compound; space group; system; measured; functional; remark; result
Cd2SSe; R-3m; -; -; DFT-PBEsol; doubtful; lattice constant c 19.10 Å
Zr6MnTe2; P-62m; -3% biaxial strain in the (10-10) plane; -; DFT-PBE; -; "lattice constant c 3.528 Å; density 7.635 g/cm³; mean distance to the nearest neighbour 2.784 Å; shortest distance from Zr to its first shell of neighbours 2.588 Å; longest distance from Zr to its first shell of neighbours 3.528 Å; strain normal to the (10-10) plane 2.895 %"
Ti2NbRu4Al; R-3m; +1.6% equibiaxial strain in (11-20); -; DFT-PBE; -; "lattice constant c 21.78 Å; density 8.582 g/cm³; mean distance to the nearest neighbour 2.644 Å; shortest distance from Nb to its first shell of neighbours 2.662 Å; longest distance from Nb to its first shell of neighbours 2.709 Å; strain normal to the (11-20) plane -1.318 %"
MoRu11; R32; +0.5% [1-100] uniaxial strain; -; DFT-PBE; -; "lattice constant c 25.83 Å; density 11.99 g/cm³; mean distance to the nearest neighbour 2.652 Å; shortest distance from Ru to its first shell of neighbours 2.643 Å; longest distance from Ru to its first shell of neighbours 2.748 Å; mean transverse strain -0.119 %"
Sc2AsPO8; I-4m2; +2% [100] uniaxial strain; -; DFT-PBE; -; "lattice constant c 5.973 Å; density 3.861 g/cm³; mean distance to the nearest neighbour 1.731 Å; shortest distance from P to its first shell of neighbours 1.558 Å; longest distance from P to its first shell of neighbours 1.562 Å; mean transverse strain -0.333 %"
MgZnO2; P3m1; -2% equibiaxial strain in (10-10); -; DFT-r2SCAN; -; "lattice constant c 14.36 Å; density 5.455 g/cm³; mean distance to the nearest neighbour 2.078 Å; shortest distance from Zn to its first shell of neighbours 2.096 Å; longest distance from Zn to its first shell of neighbours 2.162 Å; strain normal to the (10-10) plane 1.409 %"
CdZnSn2O6; R3; -0.75% equibiaxial strain in (10-10); -; DFT (LDA); -; "lattice constant c 14.11 Å; density 7.231 g/cm³; mean distance to the nearest neighbour 2.040 Å; shortest distance from O to its first shell of neighbours 2.014 Å; longest distance from O to its first shell of neighbours 2.266 Å; strain normal to the (10-10) plane 0.709 %"
BiSb3Te6; R3m; +0.75% equibiaxial strain in (0001); -; PBE+D3(BJ); -; "lattice constant c 59.43 Å; density 6.908 g/cm³; mean distance to the nearest neighbour 3.056 Å; shortest distance from Bi to its first shell of neighbours 3.066 Å; longest distance from Bi to its first shell of neighbours 3.235 Å; strain normal to the (0001) plane -0.838 %"
W3MoO12; I4mm; +1.5% equibiaxial strain in (100); -; DFT-PBEsol; -; "lattice constant c 7.995 Å; density 6.082 g/cm³; mean distance to the nearest neighbour 1.830 Å; shortest distance from Mo to its first shell of neighbours 1.730 Å; longest distance from Mo to its first shell of neighbours 1.927 Å; strain normal to the (100) plane -0.221 %"
Cd5Ga3; R-3m; -; -; DFT-PBEsol; doubtful; lattice constant c 13.90 Å
Cu2ZnO4; I41/amd; -; -; DFT-PBEsol; doubtful; lattice constant c 10.48 Å
TaNbC2; P-6; -2.4% biaxial strain in the (0001) plane; -; DFT-PBEsol; doubtful: the cell may not be fully relaxed; "lattice constant c 6.106 Å; density 10.70 g/cm³; mean distance to the nearest neighbour 2.143 Å; shortest distance from Ta to its first shell of neighbours 2.131 Å; longest distance from Ta to its first shell of neighbours 2.166 Å; strain normal to the (0001) plane 1.717 %"
IrCo; R-3m; +2.4% [11-20] uniaxial strain; -; DFT (LDA); -; "lattice constant c 12.27 Å; density 16.98 g/cm³; mean distance to the nearest neighbour 2.546 Å; shortest distance from Ir to its first shell of neighbours 2.546 Å; longest distance from Ir to its first shell of neighbours 2.675 Å; mean transverse strain -0.573 %"
ThGeSe; I4/mmm; -1.2% [100] uniaxial strain; unstrained ThGeSe (phase not stated): density 8.91 g/cm³ (tetragonal, calculated from lattice parameters); DFT-r2SCAN; -; "lattice constant c 17.70 Å; density 8.806 g/cm³; mean distance to the nearest neighbour 2.971 Å; shortest distance from Th to its first shell of neighbours 3.027 Å; longest distance from Th to its first shell of neighbours 3.171 Å; mean transverse strain 0.328 %"
Cs2Zn3N2Se; P6/mmm; -; -; DFT-PBE; doubtful; lattice constant c 7.088 Å
CdZn2S2Se; I-4m2; -1% [100] uniaxial strain; -; DFT-PBEsol; -; "lattice constant c 17.06 Å; density 4.866 g/cm³; mean distance to the nearest neighbour 2.384 Å; shortest distance from Zn to its first shell of neighbours 2.338 Å; longest distance from Zn to its first shell of neighbours 2.433 Å; mean transverse strain 0.319 %"
CoNi2SO6; R3; -; -; DFT-PBE; doubtful; lattice constant c 13.79 Å
Ag2CdSn; P3m1; +1.5% biaxial strain in the (10-10) plane; -; DFT-PBE; -; "lattice constant c 9.922 Å; density 8.599 g/cm³; mean distance to the nearest neighbour 2.956 Å; shortest distance from Sn to its first shell of neighbours 3.090 Å; longest distance from Sn to its first shell of neighbours 3.399 Å; strain normal to the (10-10) plane -2.880 %"
HCl; I4mm; at 2 GPa; HCl (cubic, Fm-3m) at ambient pressure: density 1.469 g/cm³ (107 K); r2SCAN+D3(BJ); -; "lattice constant c 4.938 Å; density 1.878 g/cm³; mean distance to the nearest neighbour 1.284 Å; shortest distance from Cl to its first shell of neighbours 1.284 Å; longest distance from Cl to its first shell of neighbours 1.284 Å"
Hf3TiAl2C2; P3m1; -1.5% equibiaxial strain in (10-10); -; DFT-r2SCAN; -; "lattice constant c 13.96 Å; density 8.857 g/cm³; mean distance to the nearest neighbour 2.374 Å; shortest distance from Hf to its first shell of neighbours 2.225 Å; longest distance from Hf to its first shell of neighbours 2.253 Å; strain normal to the (10-10) plane 0.672 %"
Rb2Sn2O5; P4/mmm; +2.4% [100] uniaxial strain; -; DFT-PBE; -; "lattice constant c 9.323 Å; density 5.327 g/cm³; mean distance to the nearest neighbour 2.239 Å; shortest distance from Sn to its first shell of neighbours 2.027 Å; longest distance from Sn to its first shell of neighbours 2.090 Å; mean transverse strain -0.917 %"
LaScB2O6; R-3; -1.5% uniaxial strain along [11-20]; -; DFT-r2SCAN; -; "lattice constant c 16.63 Å; density 4.240 g/cm³; mean distance to the nearest neighbour 1.557 Å; shortest distance from Sc to its first shell of neighbours 2.101 Å; longest distance from Sc to its first shell of neighbours 2.120 Å; mean transverse strain 0.605 %"
NiPtAsI; P3m1; -; -; DFT-PBE; doubtful; lattice constant c 6.409 Å
Li4PbSe2I2; P4/mmm; +3.6% uniaxial strain along [100]; -; DFT-PBE; -; "lattice constant c 11.37 Å; density 4.159 g/cm³; mean distance to the nearest neighbour 2.710 Å; shortest distance from I to its first shell of neighbours 3.063 Å; longest distance from I to its first shell of neighbours 3.372 Å; mean transverse strain -1.095 %"
shandite-type Ni3Sn2S2; -; -0.5% equibiaxial strain in (10-10); "unstrained Ni3Sn2S2 (R-3m): a = 5.471, c = 13.209 Å (powder neutron diffraction at room temperature); unstrained Ni3Sn2S2 (rhombohedral, R-3m): density 6.97 g/cm³ (calculated from X-ray cell)"; DFT-PBEsol; -; "lattice constant c 12.97 Å; density 7.208 g/cm³; mean distance to the nearest neighbour 2.310 Å; shortest distance from Sn to its first shell of neighbours 2.667 Å; longest distance from Sn to its first shell of neighbours 2.834 Å; strain normal to the (10-10) plane 0.503 %"
LaZnSbS; P4/nmm; -1.5% biaxial strain in the (100) plane; -; DFT-r2SCAN; -; "lattice constant c 9.416 Å; density 5.878 g/cm³; mean distance to the nearest neighbour 2.770 Å; shortest distance from S to its first shell of neighbours 2.795 Å; longest distance from S to its first shell of neighbours 2.802 Å; strain normal to the (100) plane 1.771 %"
CdSnO2; P4mm; -; -; PBE+D3(BJ); doubtful; lattice constant c 4.278 Å
KCuMoN2; P-4m2; -0.5% [100] uniaxial strain; -; DFT-PBE; -; "lattice constant c 6.265 Å; density 4.497 g/cm³; mean distance to the nearest neighbour 2.208 Å; shortest distance from Cu to its first shell of neighbours 2.046 Å; longest distance from Cu to its first shell of neighbours 2.054 Å; mean transverse strain 0.149 %"
Pt3Ni4Ge3Si; P3m1; +1.6% equibiaxial strain in (0001); -; DFT-r2SCAN; doubtful; lattice constant c 11.55 Å
Pb2SnTiO6; I4/m; +2% equibiaxial strain in (100); -; DFT-PBE; -; "lattice constant c 8.328 Å; density 8.312 g/cm³; mean distance to the nearest neighbour 2.135 Å; shortest distance from Sn to its first shell of neighbours 2.088 Å; longest distance from Sn to its first shell of neighbours 2.130 Å; strain normal to the (100) plane -1.676 %"
PtSeTe; P3m1; -2.4% equibiaxial strain in (10-10); -; rev-vdW-DF2; -; "lattice constant c 4.924 Å; density 10.14 g/cm³; mean distance to the nearest neighbour 2.608 Å; shortest distance from Se to its first shell of neighbours 2.585 Å; longest distance from Se to its first shell of neighbours 2.615 Å; strain normal to the (10-10) plane 1.797 %"
Pb3Ge7C2; Cm; -; -; DFT-r2SCAN; doubtful; "lattice constant c 10.02 Å; β of the conventional cell 108.7 °; mean distance from the Pb site to its 4 nearest neighbours 2.844 Å"